DFT results

According to DFT-PBE, Mg3Sr [P63/mmc] (under biaxial strain of +1.5% in the (0001) plane) has a volume of 30.6 Å³/atom.
According to DFT-PBE, CuO [P42/mmc] has a volume of 11.3 Å³/atom. When CuO (C2/c) is measured, the volume is 10.13 Å³/atom (diffraction).
According to GFN1-xTB (tight binding), Ti3SiO8 [C2/m] (-2% biaxial strain in the (001) plane) has a volume of 8.7 Å³/atom.
According to DFT-PBEsol, rock salt CsCl (ε_[111] = -1%, uniaxial) has a volume of 41.0 Å³/atom. Experimentally, unstrained CsCl (Fm-3m) has a volume of 43.24 Å³/atom (diffraction).
At the PBE+D3(BJ) level, Al2SeS [P3m1] (P3m1-ordered, unlike-pair fraction 33%) shows a volume of 22.9 Å³/atom.
At the DFT-PBE level, CuW [P4/nmm] shows a volume of 14.4 Å³/atom.
According to DFT-r2SCAN, CdSn2MgS4 [Cmmm] (external pressure of 2 GPa) has a volume of 21.2 Å³/atom.
According to MACE-MPA-0 (machine-learned potential), VHfO4 [Pmc21] (ε_[001] = +0.5%, uniaxial) has a volume of 18.9 Å³/atom.
According to SevenNet-0 (machine-learned potential), CsGeI2Br [Pmmm] (under biaxial strain of +0.8% in the (001) plane) has a volume of 41.0 Å³/atom.
At the MACE-MPA-0 (machine-learned potential) level, SnMgO3 [R32] shows a volume of 11.6 Å³/atom.
At the DFT-PBEsol level, MoNb4N5 [R-3m] (external pressure of 5 GPa) shows a volume of 10.2 Å³/atom.
At the DFT-PBEsol level, Ti2PdAu [Pmm2] shows a volume of 15.6 Å³/atom.
According to DFT-PBEsol, SiGe [P3m1] (+2% biaxial strain in the (0001) plane) has a volume of 22.1 Å³/atom.
According to MACE-MPA-0 (machine-learned potential), double perovskite InAgCs2F6 [Fm-3m] (ε_[001] = -1.5%, uniaxial) has a volume of 19.8 Å³/atom.
According to DFT-PBEsol, MnSi [P63/mmc] (wurtzite starting geometry) has a volume of 16.1 Å³/atom. In experiments on MnSi (P213), the volume is 11.82 Å³/atom (diffraction).
According to DFT-PBEsol, Al4TiLa [P6/mmm] has a volume of 19.6 Å³/atom.